crystal  symmetry  system  functional  cell volume per atom [Å3/atom]  lab value
W3Ge5As  C2  -  DFT (LDA)  15.0  -
PbSi2Ge3  #44  -  r2SCAN+rVV10  24.1  -
AgPbAlTe3  #8  -  DFT-PBEsol  33.2  -
tolovkite (IrSbS)  -  -  r2SCAN+D3(BJ)  18.4  IrSbS (Pca21): volume 18.23 Å³/atom (diffraction)
Rb2AuCuSe2  #12  -  BEEF-vdW  36.9  -
BeGePAs  #9  -  DFT-r2SCAN  18.6  -
InZn2  #12  -  vdW-DF-cx  18.2  -
CaMoO4  P4/nbm  -  DFT-r2SCAN  12.8  CaMoO4 (I41/a): volume 12.99 Å³/atom (298 K, diffraction)
VNi2Ga3  #123  -  DFT-HSE06  12.6  -
Al2AsP  #21  -  PET-OMat-S (machine-learned potential)  22.1  -
Nb3Pd  #223  -  mBEEF  16.9  -
TaRu3In2  #123  -  MS-B86bl  16.2  -
BaTaNO2  P4mm  -  DFT-r2SCAN  14.3  -
gamma′-TaCo3  -  ε_biax = +2.4% in the (111) plane  DFT-r2SCAN  12.1  unstrained TaCo3 (Pm-3m): volume 12.36 Å³/atom (diffraction)
1T-HfSe2  #164  -0.8% strain applied along the [1-100] axis  HSE06+D3  25.4  -
Zr3C2S  #194  -  MACE-MPA-0 (machine-learned potential)  14.6  -
WMn2Si  Fm-3m  -  PET-OMAD-S (machine-learned potential)  11.8  -
TiNbVW  #216  -  MACE-MPA-0 (machine-learned potential)  16.0  -
Sc2Co3Ga  #166  at 10 GPa  rVV10  13.5  -
Zr3Au2In  #123  -  DFT-HSE06  20.3  -
K2Ca2AsP  #115  -  DFT-r2SCAN  31.8  -
Sc3AlO  #221  -  DFT-r2SCAN  16.7  -
TaAgPtZn  #119  -  optB86b-vdW  16.0  -
BSbO4  F-43m  -  WC  19.0  -
Ba2CdTeO6  #148  ε_biax = +3.6% in the (0001) plane  DFT-PBEsol  15.1  -
Cs3F2Br  #164  ε_biax = -1.5% in the (10-10) plane  DFT-r2SCAN  32.5  -
Ni2CuAl  #139  ε_biax = +0.5% in the (001) plane  DFT-r2SCAN  11.3  -
Na4BaBi2  #166  -  vdW-DF-cx  33.1  -
LaBiInS4Cl  Cm  -  DFT-PBEsol  22.9  -
SnSi6C  P3m1  -  DFT-r2SCAN  19.2  -
L12 TiPt3  -  +1% strain applied along the [111] axis  DFT-HSE06  15.0  unstrained TiPt3 (Pm-3m): volume 14.80 Å³/atom (diffraction)
HfZr3N  #221  -  SCAN  18.7  -